DFT results

Compound, Symmetry, Case, Method, Remark, Maximum zone-center phonon frequency (no LO-TO splitting) [cm^-1], measured
Sr2NiAuN, P4/mmm, -, PET-OMat-S (machine-learned potential), without LO-TO splitting, 716, -
Pd2AgZn, Fm-3m, at 8 GPa, DFT (r2SCAN), without LO-TO splitting, 217, -
LaNiBi, F-43m, +3.6% shear strain between [001] and [110], DFT (PBEsol), without LO-TO splitting, 144, -
NbCoMo4, Cmm2, "+2.4% biaxial strain in the (001) plane, other dimensions held", DFT (PBEsol), without LO-TO splitting, 251, -
A15 V3Au, Pm-3n, +2.4% biaxial strain in the (001) plane, DFT (PBEsol), without LO-TO splitting, 246, -
Sr3GeO, Pm-3m, on the lattice of Ca3GeO, SOGGA, without LO-TO splitting, 417, -
bismuthinite (Bi2S3), Pnma, -1.6% uniaxial strain along [001], PET-OMat-S+D3(BJ) (machine-learned potential), without LO-TO splitting, 296, -
Cs2NaFeCl6 double perovskite, -, -, MACE-MPA-0 (machine-learned potential), without LO-TO splitting, 254, "highest zone-centre phonon 299.7 cm⁻¹ (single crystal, 110 K, polarised Raman scattering)"
SrThBr6, R-3, +2% biaxial strain in the (0001) plane, DFT (PBEsol), without LO-TO splitting, 186, -
Al3Ga2As5, Imm2, -, DFT (r2SCAN), without LO-TO splitting, 369, -
MgHgS2, P-4m2, "-3% uniaxial strain along [100], other dimensions held", PET-OMAD-S (machine-learned potential), without LO-TO splitting, 367, -
Cd2HgBe2S5, R3m, -, DFT (r2SCAN), without LO-TO splitting, 636, -
tolovkite (IrSbS), -, -, DFT (r2SCAN), without LO-TO splitting, 358, -
LaSeBr, P4/nmm, -, DFT (LDA), without LO-TO splitting, 198, -
CdRh2Zn, Fm-3m, -, DFT (PBEsol), without LO-TO splitting, 219, -
CoSn, P2_1/m, on the lattice of AuSn, hybrid DFT (HSE06), without LO-TO splitting, 147, -